Computed values

We ran DFT (PBE) on MoTaN₂ [P3m1] and found that its density of states within about 0.2 eV of the Fermi level is 0.595 states/eV per atom.
When Co₂IrRu [C2/m] (uniaxial [010] strain of +1.6%) is calculated with r2SCAN meta-GGA, the density of states within about 0.2 eV of the Fermi level is 1.084 states/eV per atom, the mean Fermi velocity is 3.840 10⁵ m/s, the spin polarisation near the Fermi level is -22.60 % and the largest spin moment on one atom is 2.056 μB.
In the lab, Ba2FeMoO6 (Fm-3m) shows an ordered moment of 4.1 μB (for Fe, 10 K, neutron powder diffraction). We ran WC on double perovskite Ba2FeMoO6 [Fm-3m] and found that its density of states within about 0.2 eV of the Fermi level is 0.208 states/eV per atom, its spin polarisation near the Fermi level is -100 % and its largest spin moment on one atom is 3.568 μB.
We ran DFT (PBEsol) on NiPtGe₂ [Pmc2₁] (uniaxial [001] strain of +1%) and found that its density of states within about 0.2 eV of the Fermi level is 0.305 states/eV per atom.
When ZrTiSi2 [P21/m] is calculated with DFT-LDA, the density of states within about 0.2 eV of the Fermi level is 0.300 states/eV per atom.
When Fe2Co3Pt3 [P4mm] is calculated with DFT-LDA, the density of states within about 0.2 eV of the Fermi level is 0.891 states/eV per atom, the spin polarisation near the Fermi level is -27.19 % and the largest spin moment on one atom is 2.924 μB.
We ran r2SCAN+D3(BJ) on PtVS₄ [P2/m] (P = 1 GPa) and found that its density of states within about 0.2 eV of the Fermi level is 0.438 states/eV per atom, its spin polarisation near the Fermi level is 62.01 % and its largest spin moment on one atom is 1.216 μB.
We ran DFT (PBE) on Ni₂GdSi₃ [P6/mmm] and found that its density of states within about 0.2 eV of the Fermi level is 0.463 states/eV per atom, its spin polarisation near the Fermi level is -18.93 % and its largest spin moment on one atom is 6.907 μB.
We ran DFT (PBE) on Co₄NbTi [F-43m] and found that its density of states within about 0.2 eV of the Fermi level is 1.499 states/eV per atom.
We ran revPBE on NiPtFeMn [Pmmm] (under biaxial strain of +2% in the (100) plane, other dimensions fixed) (remark: not the ground state) and found that its density of states within about 0.2 eV of the Fermi level is 1.091 states/eV per atom, its spin polarisation near the Fermi level is -22.13 % and its largest spin moment on one atom is 3.229 μB.
When hexagonal tungsten mononitride [P-6m2] is calculated with r2SCAN meta-GGA, the density of states within about 0.2 eV of the Fermi level is 0.503 states/eV per atom and the mean Fermi velocity is 7.221 10⁵ m/s.
Experimentally, Ag (Fm-3m) has a shear modulus of 28 GPa (approximate), a Young's modulus of 76 GPa (fcc, 293 K), a C11 of 124 GPa (single crystal, 300 K) and a C12 of 93.4 GPa (fcc, 298 K). We ran DFT (PBE) on fcc metallic silver and found that its density of states within about 0.2 eV of the Fermi level is 0.274 states/eV per atom, its mean Fermi velocity is 13.96 10⁵ m/s, its shear modulus (Hill average) is 27.51 GPa, its Young's modulus (Hill average) is 74.98 GPa, its elastic constant C11 is 110.8 GPa and its elastic constant C12 is 81.06 GPa.
When TaFeS₄ [P-6m2] is calculated with rev-vdW-DF2, the density of states within about 0.2 eV of the Fermi level is 0.653 states/eV per atom, the spin polarisation near the Fermi level is -15.24 % and the largest spin moment on one atom is 1.465 μB.
We ran LDA (VWN) on MoReS4 [Cm] and found that its density of states within about 0.2 eV of the Fermi level is 0.438 states/eV per atom.
We ran DFT (PBEsol) on WC-type niobium(III) nitride (under biaxial strain of -1% in the (0001) plane) and found that its density of states within about 0.2 eV of the Fermi level is 0.111 states/eV per atom, its energy relative to the unstrained cell is 5.452 meV/atom and its mean in-plane stress, positive in tension is -8.007 GPa.
We ran DFT (PBEsol) on B2 rhodium aluminide and found that its density of states within about 0.2 eV of the Fermi level is 0.269 states/eV per atom, its mean Fermi velocity is 5.669 10⁵ m/s, its Drude plasma energy (mean over directions) is 4.917 eV and its resistivity times mean free path, ρλ (mean over directions) is 16.98 10⁻¹⁶ Ω m².
When CrHfN₂ [P-6m2] is calculated with r2SCAN meta-GGA (remark: doubtful), the density of states within about 0.2 eV of the Fermi level is 0.315 states/eV per atom.
We ran DFT (PBEsol) on Nb₂TiHfSi₄ [Pm] (under biaxial strain of +1.5% in the (100) plane) and found that its density of states within about 0.2 eV of the Fermi level is 0.512 states/eV per atom, its energy relative to the unstrained cell is 6.927 meV/atom and its mean in-plane stress, positive in tension is 4.892 GPa.
When CdGeAs4N2 [P-6m2] is calculated with DFT (PBE), the density of states within about 0.2 eV of the Fermi level is 0.437 states/eV per atom.
We ran rSCAN on a sheet of ZrTe2 (+0.75% biaxial strain in its plane) and found that its density of states within about 0.2 eV of the Fermi level is 0.269 states/eV per atom.
We ran DFT-LDA on Li3Mn2Zn3 [P4mm] and found that its density of states within about 0.2 eV of the Fermi level is 0.745 states/eV per atom, its spin polarisation near the Fermi level is -47.70 % and its largest spin moment on one atom is 3.585 μB.
We ran LDA (VWN) on WHf₄C₅ [R-3m] (uniaxial [0001] strain of +1.6%) and found that its density of states within about 0.2 eV of the Fermi level is 0.202 states/eV per atom.
We ran LAK on Al₂ZnGeO₆ [P-6m2] and found that its density of states within about 0.2 eV of the Fermi level is 0.069 states/eV per atom.
We ran RPBE on Mg₂AgOH₃ [P4/mmm] and found that its density of states within about 0.2 eV of the Fermi level is 0.070 states/eV per atom.
We ran r2SCAN meta-GGA on HfN [P63/mmc] and found that its density of states within about 0.2 eV of the Fermi level is 0.250 states/eV per atom.
We ran DFT (PBEsol) on RhSn [P213] (+1% uniaxial strain along [110]) (remark: doubtful) and found that its density of states within about 0.2 eV of the Fermi level is 0.252 states/eV per atom.
When YPdAlO4 [I4mm] is calculated with DFT (PBE) (remark: doubtful), the density of states within about 0.2 eV of the Fermi level is 0.124 states/eV per atom.
When Nb2Zr3Al [R32] is calculated with DFT (PBEsol), the density of states within about 0.2 eV of the Fermi level is 1.163 states/eV per atom.
We ran DFT (PBEsol) on Sn₂Co₃Te₂ [R-3m] and found that its density of states within about 0.2 eV of the Fermi level is 0.780 states/eV per atom.
When CrNbCSi [R3m] (-2.4% biaxial strain in the (0001) plane, other dimensions held) is calculated with vdW-DF-cx, the density of states within about 0.2 eV of the Fermi level is 0.918 states/eV per atom, the mean Fermi velocity is 2.696 10⁵ m/s and the largest spin moment on one atom is 0.003 μB.
When PbSi₂C₂Sn [P3m1] is calculated with rev-vdW-DF2, the density of states within about 0.2 eV of the Fermi level is 0.289 states/eV per atom.
We ran DFT (PBE) on B2 ZnCu and found that its density of states within about 0.2 eV of the Fermi level is 0.253 states/eV per atom and its mean Fermi velocity is 13.45 10⁵ m/s.